DFT results

TaTe$_4$ (space group P4/mcc, no. 124) / RPBE / mean atomic volume: 31.7 Å3/atom [experiment: TaTe4 (P4cc): volume = 28.89 Å³/atom (diffraction)]
CdZnSeTe (space group P3m1, no. 156) / Stillinger-Weber (force field) / mean atomic volume: 27.8 Å3/atom
SnPbSe$_2$ (space group P4/mmm, no. 123) / PBEsol / mean atomic volume: 27.5 Å3/atom
CdTl3InAs4Se (space group R3m) / PBE / mean atomic volume: 31.2 Å3/atom
CoNi$_2$PdGe$_2$Si$_2$ (space group Pm, no. 6) / PBEsol / mean atomic volume: 13.3 Å3/atom
Se (space group C2, no. 5) / r²SCAN+rVV10 / mean atomic volume: 26.8 Å3/atom [experiment: Se (P21/c): volume = 28.47 Å³/atom (173 K, diffraction)]
ordered Hg$_{0.2}$Zn$_{0.8}$S (space group R3m, no. 160) / SevenNet-0 (machine-learned potential) / mean atomic volume: 21.5 Å3/atom
Hf3W3BiSb (space group R3) / PBE / mean atomic volume: 19.4 Å3/atom
ZrTiNbN$_3$ (space group Imm2, no. 44) / PET-OMAD-S (machine-learned potential) / mean atomic volume: 10.6 Å3/atom
TiC (space group I4/mmm) / SevenNet-0 (machine-learned potential) / mean atomic volume: 10.2 Å3/atom [experiment: TiC (Fm-3m): volume = 10.13 Å³/atom (diffraction)]
rock-salt BaTe (space group Fm-3m) / PBE / mean atomic volume: 44.2 Å3/atom [experiment: volume = 42.62 Å³/atom (diffraction)]
cotunnite-type CaH2 (space group Pnma) / PET-OMat-S (machine-learned potential) / mean atomic volume: 11.9 Å3/atom [experiment: volume = 12.25 Å³/atom (150 K, diffraction)]